Simulation summary

Ba2Sc3Rh9 (Immm) / r²SCAN / volume: 18.9 Å³/atom
La3Lu3Se7S2 (P21/m) / HSE / calculated least direct gap: 2.56 eV
Rh3Ir (Pnnm) / GGA-PBE / formation energy: 0.00 eV/atom
(001)-oriented NpNiBN surface (P4/nmm) / RPBE / adsorption energy of CH3 by RPBE: 1.21 eV / adsorption energy of C by RPBE: 3.60 eV / adsorption energy of C less that of CH3 by RPBE: 2.39 eV
Y4Zr3O12 (P-1) / a hybrid's calculation of manganese's light (HSE06 ΔSCF on r2SCAN+U's structure, scaled to measurement) / energy of Mn⁴⁺'s ²E line: 1.89 eV
TiNbB2S2 (P3m1) / r²SCAN / formation energy: -1.09 eV/atom
UOTe (P4/nmm) / HSE / formation energy: -2.58 eV/atom
BiZnO2Cl (P21/m) / r2SCAN+rVV10 / static permittivity that screens a point charge: 12.9